Computed values

With MACE-MPA-0 (machine-learned potential), we obtain for NiNbMo2 [Fm-3m] a V/N of 15.0 A^3/atom.
With DFT (PBEsol), we obtain for WMo2 [P-3m1] (uniaxial strain ε = +3% along [0001]) a V/N of 15.6 A^3/atom.
Calculations on ordered MgSe0.25Te0.75 [P-4m2] (+1.5% equibiaxial strain in (100)) with DFT (PBE) yield a V/N of 33.5 A^3/atom.
Calculations on Ti6GaAs [P-6m2] (-1% equibiaxial strain in (0001)) with SevenNet-l3i5 (machine-learned potential) yield a V/N of 15.9 A^3/atom.
Experiment gives AgInO2 (R-3m) a volume of 14.63 Å³/atom (diffraction). With MACE-MPA-0 (machine-learned potential), we obtain for delafossite AgInO2 [R-3m] a V/N of 15.6 A^3/atom.
Calculations on In3GaAs4 [P-43m] (-0.8% uniaxial strain along [111]) with MACE-MPA-0 (machine-learned potential) yield a V/N of 28.1 A^3/atom.
With SevenNet-l3i5 (machine-learned potential), we obtain for MgZnO2 [Cmmm] a V/N of 12.9 A^3/atom.
Calculations on Al2CS [R-3m] (uniaxial strain ε = -1% along [1-100]) with SevenNet-l3i5 (machine-learned potential) yield a V/N of 12.5 A^3/atom.